Computed values

Crystal & Symmetry & System & Theory & Result & experiment \\
\hline
hcp Y & P63/mmc & +0.5% biaxial strain in the (0001) plane & AM05 & average volume per atom 31.9 Å3/atom & unstrained Y (P63/mmc): volume 33.79 Å³/atom (diffraction) \\
LiBGeO$_{4}$ & I$\bar{4}$ & - & LDA & conduction-band effective mass 0.63 mₑ & - \\
cubic barium fluoride & Fm$\bar{3}$m & - & LDA & average volume per atom 18.2 Å3/atom & volume 19.86 Å³/atom (diffraction) \\
rock-salt strontium oxide & - & - & TPSS & average volume per atom 17.4 Å3/atom & volume 17.19 Å³/atom (298 K, diffraction) \\